## MgZn3O4 in Cm, +3% uniaxial strain along [001], other dimensions held
GLLB-SC results
computed Eg^dir: 3.020 eV
expt.: Mg0.25Zn0.75O (alloy, wurtzite, P63mc): band gap = 3.8 eV (film, 300 K, optical absorption)

## InSc2N3 in I4/mmm, tetragonal
DFT-PBE results
computed electronic band gap: 0.57 eV

## TiO2 (titanium dioxide) in P4_2/nmc, tetragonal
SevenNet-0 (machine-learned potential) results
mean atomic volume: 10.1 Å^3/atom
expt.: TiO2 (P42/mnm): volume = 10.40 Å³/atom (diffraction)

## MgGeN2 (magnesium germanium nitride) in R3m, rhombohedral
PW91 results
mean atomic volume: 12.6 Å^3/atom